Calculated properties

* Ni3Pd (I4/mmm, #139): r2SCAN+SOC magnetization M 0.7 μB per atom [observed: Ni0.75Pd0.25 (alloy, Fm-3m): saturation moment per atom = 0.59 μB]